TiGa2 [Cmmm] / DFT-r2SCAN / volume: 15.4 Å³/atom
BiSBr [P4/nmm] / r2SCAN+rVV10 / volume: 30.2 Å³/atom [measured: BiSBr (Pnma): volume = 26.00 Å³/atom (diffraction)]
cotunnite-type CaCl2 / DFT-HSE06 / volume: 24.0 Å³/atom [measured: CaCl2 (Pnnm): volume = 28.09 Å³/atom (diffraction)]
Re2Be [P63/mmc] / DFT-r2SCAN / volume: 13.0 Å³/atom
TlSiP [P-3m1] / optB86b-vdW / volume: 22.5 Å³/atom
TiVB2P [P3m1] / DFT-r2SCAN / volume: 10.4 Å³/atom
Tl3CuO2 [C2/c] / DFT-r2SCAN / volume: 21.9 Å³/atom
NbO2Br [Ama2] / vdW-DF-cx / volume: 17.4 Å³/atom
Zn7Nb2N8 [F-43m] / DFT-r2SCAN / volume: 12.1 Å³/atom
Cs2K2CdP2 [R-3m] / r2SCAN+rVV10 / volume: 40.0 Å³/atom
Sr3SnGeN2 [P21/m] / DFT-PBEsol / volume: 23.1 Å³/atom
ordered WSe1.5S0.5 [P-6m2] / r2SCAN+D4 / volume: 21.0 Å³/atom